| Compound | Symmetry | System | Theory | Remark | Result | measured |
|---|---|---|---|---|---|---|
| MgAuZn2 | I-4m2, No. 119 | (100) facet, slab thickness = 12.2 Å | TM | - | density of states within about 0.2 eV of the Fermi energy 0.275 states/eV per atom | - |
| FrLiPo | P4/nmm, No. 129 | (100) facet, slab thickness = 15.4 Å | HSE06 | - | calculated lowest direct band-gap energy E_dir 1.920 eV | - |
| Ta2Nb2Mn | I4/mmm, No. 139 | - | PET-OMat-S (machine-learned potential) | - | GH 49.03 GPa; E_VRH 135.9 GPa; elastic constant C11 303.0 GPa; elastic constant C12 149.3 GPa; elastic constant C13 148.7 GPa; elastic constant C33 283.9 GPa | - |
| NbRh8 | I4/mmm, No. 139 | (001) facet, slab thickness = 3.8 Å | HSE12s | - | vacuum work function 4.87 eV | - |
| Sn2PtSe6 | R-3, No. 148 | - | LDA | - | electron effective mass 0.68 m₀ | - |
| MgZnO2 | P-4m2 | - | HISS | - | calculated largest gap near EF 4.389 eV; calculated gap between the highest occupied and lowest unoccupied levels 4.389 eV | MgZnO2 (alloy, P63mc): band gap = 4.5 eV (film) |
| RhIn2 | Fm-3m, No. 225 | - | r2SCAN | - | density of states within about 0.2 eV of the Fermi energy 0.492 states/eV per atom; average band velocity magnitude at EF 8.926 10⁵ m/s | - |
| LaRuNiGa2 | P4/nmm, No. 129 | (100) facet, slab thickness = 8.7 Å | MS-PBEl | doubtful | density of states within about 0.2 eV of the Fermi energy 0.545 states/eV per atom | - |
| PtTa2Te5Se | Cm, No. 8 | - | r2SCAN+rVV10 | - | D_calc 8.768 g/cm^3; average nearest-neighbour interatomic distance 2.664 Å; lattice parameter a 13.67 Å; unit-cell parameter b 3.558 Å; c-axis lattice parameter 11.21 Å; conventional-cell β 117.7 deg | - |
| Ti2Cu2Al11Ga | P1 | far pair | r2SCAN | - | shortest Ga···Ga pair distance d_min 4.768 Å | - |
| ordered ScTe0.5S0.5 | R3m, No. 160 | neutral vacant tellurium site (VTe), 28 atoms per supercell | r2SCAN | - | mean outward NN displacement Δr around the defect 0.004 Å; largest displacement of a host atom 0.138 Å | - |
| SrPt2Ge | P6_3/mmc, No. 194 | (10-10) facet, slab thickness = 7.5 Å | PBEsol | - | E_surf 1.39 J m-2 | - |
| Sc5Pt4Zn | P4/mmm, No. 123 | - | r2SCAN | - | lattice parameter a 3.354 Å; c-axis lattice parameter 15.84 Å | - |
| CuSiO3 | Pmma | Li substituting for Si, 12.5% Li | optB86b-vdW+U | not the ground state | calculated largest gap near EF 1.572 eV; calculated gap between the highest occupied and lowest unoccupied levels 0.000 eV | undoped CuSiO3 (dehydrated dioptase, R-3): band gap = 3.52 eV (powder, 300 K, UV-VIS reflectance) |
| Y3Sc3In2N8 | R-3m, No. 166 | carbon-on-nitrogen substitution (CN) (site 3 of 4), 1 in every 24 substituted | r2SCAN+D3(BJ)-ATM | - | substitutional energy 3.57 eV | - |
| MgAg5Ga6 | C2/m, No. 12 | (010) facet, slab thickness = 13.2 Å | r2SCAN+D3(BJ)-ATM | - | vacuum work function 4.36 eV | - |